Simulation summary

ordered AlP0.5As0.5 (R3m, No. 160)
functional: PET-MAD-S 1.6 (machine-learned potential)
volume: 21.7 Å3/atom

Mn2PtZn (P4/mmm, No. 123)
functional: PBE
volume: 14.5 Å3/atom

ordered PbS0.25Se0.25Te0.5 (Pmm2, No. 25), +1.6% (010) biaxial strain
functional: r2SCAN
volume: 32.4 Å3/atom

LaSbO4 (Cmc2_1, No. 36)
functional: SevenNet-0 (machine-learned potential)
volume: 14.1 Å3/atom

ordered LiTa0.5Nb0.5O3 (R-3, No. 148)
functional: MACE-MPA-0 (machine-learned potential)
volume: 11.0 Å3/atom

PbZrO3 (Pm-3m), at 6 GPa
functional: PET-OMat-S (machine-learned potential)
volume: 14.2 Å3/atom
observed: PbZrO3 (Pbam) at ambient pressure: volume = 14.25 Å³/atom (300 K, diffraction)

Zr3Mo3C2N4 (P-3m1)
functional: r2SCAN
volume: 11.6 Å3/atom

ordered Mg0.25Cd0.5Zn0.25O (P3m1, No. 156)
functional: PBE
volume: 14.6 Å3/atom